We ran HSEsol on luzonite-type In$_{3}$GaAs$_{4}$ in P$\bar{4}$3m, no. 215 and found that its calculated min. direct gap is 0.694 eV. Experimentally, In0.75Ga0.25As (alloy, F-43m) has a band gap of 0.57 eV (12 K, band-to-band photoluminescence peak).
We ran PBE0@PBE on the magnesium zinc tungsten oxide MgZnW$_{2}$O$_{8}$ in P2, no. 3 (-2% (001) biaxial strain) and found that its calculated VBM–CBM gap is 5.61 eV.
When CoTi in R-3m is calculated with DFT (PBEsol), the mean Fermi speed is 3.698 10⁵ m/s and the energy relative to the CsCl-type phase is 324.1 meV per atom.
We ran revTPSS on an isolated sheet of tungsten molybdenum telluride WMoTe$_{4}$ (ε$_{biax}$ = +2.4% in plane) and found that its harmonic average of the effective mass of holes over crystal directions is 0.486 m_e.